{"formula": "InGaAl4N6", "sg": "P3m1, No. 156", "case": "at 2.5 GPa", "xc": "PBE0@PBE", "theoretical smallest direct gap [eV]": 3.323}
{"formula": "NbSi4C5", "sg": "P3m1, No. 156", "xc": "GFN1-xTB (tight binding)", "density of states within about 0.2 eV of the Fermi level [states/eV per atom]": 0.478}
{"formula": "kalsilite KAlSiO4", "sg": "P31c, No. 159", "case": "biaxially strained by -1% in the (0001) plane", "xc": "GLLB-SC", "theoretical smallest direct gap [eV]": 8.707}
{"formula": "Hf2Zr2SnS10", "sg": "P-3m1, No. 164", "case": "biaxially strained by -0.75% in the (0001) plane", "xc": "PBE+D3(BJ)", "hole mass (harmonic mean over directions) [m_e]": 0.698, "energy relative to the unstrained cell [meV/atom]": 1.415, "mean in-plane stress, positive in tension [GPa]": -1.246}
{"formula": "cubic BaZrO3", "sg": "Pm-3m", "xc": "GGA-PBE", "density [g/cm³]": 6.077, "mean distance to the nearest neighbour [Å]": 2.289, "lattice constant a [Å]": 4.228, "mean distance from the Zr site to its 6 nearest neighbours [Å]": 2.114, "measured": "density 6.26 g/cm³ (pycnometry), a = 4.181 Å (cubic perovskite)"}
{"formula": "Ga3YN4", "sg": "P3m1, No. 156", "xc": "GGA-PBEsol", "lowest optical phonon at the zone centre (negative if imaginary) [cm⁻¹]": 53.11}
{"formula": "SiO2", "sg": "I4/mmm", "case": "+0.5% biaxial strain in the (001) plane", "xc": "non-SCC DFTB (tight binding)", "volume [Å³ per atom]": 17, "measured": "unstrained SiO2 (P3221): volume 12.56 Å³/atom (diffraction)"}
{"formula": "InTaCl8", "sg": "P2, No. 3", "case": "biaxially strained by +1.5% in the (010) plane", "xc": "PBE+D3(BJ)", "volume [Å³ per atom]": 28}
{"formula": "Sn2Si4C5Ge", "sg": "Pm, No. 6", "xc": "r²SCAN", "remark": "doubtful: it includes the strain energy of another functional's geometry", "formation energy [eV per atom]": 0.2}
{"formula": "VMn2Al", "sg": "P4/mmm, No. 123", "xc": "DFT-LDA", "remark": "doubtful", "density of states within about 0.4 eV of the Fermi level [states/eV per atom]": 0.736, "largest spin moment on one atom [μB]": 1.273, "measured": "VMn2Al (L21, Fm-3m): ordered moment 1.5 μB (for Mn, 298 K, neutron powder diffraction)"}
{"formula": "HfZr3O8", "sg": "Immm, No. 71", "xc": "DFT-LDA", "remark": "doubtful", "electron effective mass [electron masses]": 0.85}
{"formula": "Ba2PbSnO6", "sg": "Fm-3m, No. 225", "xc": "r²SCAN", "lowest optical phonon at the zone centre (negative if imaginary) [cm⁻¹]": -164.7}
{"formula": "hcp Hf", "sg": "P63/mmc, No. 194", "xc": "GGA-PBE", "density of states within about 0.2 eV of the Fermi level [states/eV per atom]": 0.791, "mean Fermi velocity [10⁵ m/s]": 4.003}
{"formula": "AlTaO4", "sg": "I41md, No. 109", "xc": "GGA-PBEsol", "static dielectric constant": 30}
{"formula": "VNb2TaO8", "sg": "P2/m, No. 10", "xc": "GGA-PBE", "formation energy [eV per atom]": -2.5}
{"formula": "Sc2Ge2Te5", "sg": "P-3m1, No. 164", "case": "biaxially strained by +0.75% in the (0001) plane", "xc": "DFT-LDA", "energy relative to the unstrained cell [meV/atom]": 0.895, "mean in-plane stress, positive in tension [GPa]": 0.701}
{"formula": "HfZrS2Se2", "sg": "P3m1, No. 156", "xc": "r²SCAN", "theoretical smallest direct gap [eV]": 1.498}
{"formula": "BeMg3Hg3S7", "sg": "R3m", "case": "+1.5% biaxial strain in the (0001) plane", "xc": "DFT-LDA", "strain normal to the (0001) plane [%]": -1.313}
{"formula": "beta-quartz GeO2", "sg": "P6222", "xc": "GGA-PBEsol", "remark": "doubtful", "hole mass (harmonic mean over directions) [m_e]": 3.702}
{"formula": "TiTaNbCo9", "sg": "P4mm, No. 99", "xc": "GGA-PBEsol", "volume [Å³ per atom]": 11}
{"formula": "In3PAs2", "sg": "Imm2, No. 44", "xc": "GGA-PBEsol", "remark": "doubtful", "elastic Debye temperature [K]": 249.6}
{"formula": "IrCoSi2", "sg": "P21, No. 4", "case": "+2% uniaxial strain parallel to [100]", "xc": "PET-OMat-S (machine-learned potential)", "volume [Å³ per atom]": 12}
{"formula": "Ba2ZrTiO6", "sg": "P4/mmm, No. 123", "case": "sheared by +1.2% between the [100] and [001] axes", "xc": "rigid-ion Morse (force field)", "energy relative to the unstrained cell [meV/atom]": 0.632, "shear stress [GPa]": 1.214}
{"formula": "InAl3AsBi3", "sg": "Cm, No. 8", "case": "biaxially strained by +2.4% in the (001) plane", "xc": "DFT-LDA", "theoretical band gap [eV]": 0.0}